Calculated properties

| compound | space group | case | functional | remark | net spin moment [μB per atom] | observed |
|---|---|---|---|---|---|---|
| tetragonal FePtCu2 | I-4m2, #119 | - | HSE03 | - | 0.93 | - |
| monoclinic CoNi | C2/m, #12 | - | r2SCAN | - | 1.27 | CoNi (alloy, Fm-3m): saturation moment per atom 1.235 μB (magnetic induction) |
| tetragonal Rh3Ni4 | I4/mmm, #139 | - | PBEsol | - | 0.50 | - |
| cubic V4AgTe8 | F-43m, #216 | (001) surface, 5.4 Å film | r2SCAN | - | 0.46 | - |
| orthorhombic Nb2Ir3Co3 | Amm2, #38 | - | r2SCAN | - | 0.39 | - |
| tetragonal Sc2MnGe2 | P4/mbm, #127 | (100) surface, 13.0 Å film | HISS | not the ground state | 0.92 | - |
| monoclinic Co2V2O7 | C2/m, #12 | - | r2SCAN+rVV10 | - | 0.55 | - |
| hexagonal Fe2Ga2S5 | P6_3/mmc, #194 | atomically thin sheet, 1 layer | HSE06 | not the ground state | 0.89 | - |
| tetragonal Hf2TiCrN4 | I-4m2, #119 | - | r2SCAN | - | 0.36 | - |
| tetragonal NdSeF | P4/nmm, #129 | (100) surface, 6.0 Å film | PBEsol | - | 1.00 | - |
| monoclinic Cs2PuO2Cl4 | C2/m, #12 | (001) surface, 11.8 Å film | r2SCAN | - | 0.22 | - |
| tetragonal GdCu2Si2 | I4/mmm, #139 | - | PBEsol+SOC | - | 1.39 | - |
| orthorhombic VSe2 | Cmce, #64 | atomically thin sheet, 2 layers | HSE06+D3(BJ) | - | 0.33 | - |
| orthorhombic MnAl2 | Fddd, #70 | - | LDA | - | 0.33 | - |
| Mn2Co8Al5In | P2/m | - | PBEsol | - | 0.54 | - |
| monoclinic Ti2Fe3Pt4 | C2/m, #12 | (001) surface, 23.0 Å film | PBEsol | - | 0.86 | - |
| orthorhombic FeAl | Imma, #74 | (001) surface, 4.1 Å film | PBEsol | - | 0.99 | - |
| monoclinic Ni8Cu2Au | C2/m, #12 | - | PBEsol | - | 0.37 | - |
| tetragonal Mn4Co3Ni | P4/mmm, #123 | (110) surface, 8.0 Å film | HSE06 | - | 2.64 | - |
| GdScO3 | Pnma | - | r2SCAN | - | 1.40 | - |
| monoclinic Pd3RhNi | Cm, #8 | - | PBEsol | - | 0.47 | - |
| monoclinic Tl2ReBr6 | C2/m, #12 | atomically thin sheet, 1 layer | HSEsol | not the ground state | 0.33 | - |
| trigonal SrIrCoO6 | P312, #149 | (11-20) surface, 7.6 Å film | LDA | doubtful | 0.11 | - |
| orthorhombic TiV3O8 | C222, #21 | - | PBEsol | - | 0.25 | - |
| UGeO4 | I41/a | (001) surface, 5.5 Å film | r2SCAN | doubtful: the cell isn't fully relaxed | 0.33 | - |
| RuCo2PtAl4 | R-3m | (11-20) surface, 4.1 Å film | r2SCAN | - | 0.33 | - |
| monoclinic Cu2NiSiO5 | C2/m, #12 | - | LDA | - | 0.18 | - |
| tetragonal CoPdNi2 | P4/mmm, #123 | (110) surface, 5.4 Å film | HSE06 | doubtful: the run may have ended in a false, metastable or unconverged electronic or spin state | 1.04 | - |
| tetragonal Ir5Co4 | I4/mmm, #139 | (100) surface, 7.8 Å film | PBEsol | not the ground state | 0.75 | - |
| tetragonal Sr2IrNiO6 | I4/m, #87 | (100) surface, 8.2 Å film | r2SCAN+rVV10 | - | 0.39 | - |
| triclinic Mn2CuAs2O8 | P-1, #2 | (001) surface, 6.2 Å film | HSE06 | - | 0.85 | - |
| tetragonal CrFePd2Pt4 | P4/mmm, #123 | - | r2SCAN | - | 1.01 | - |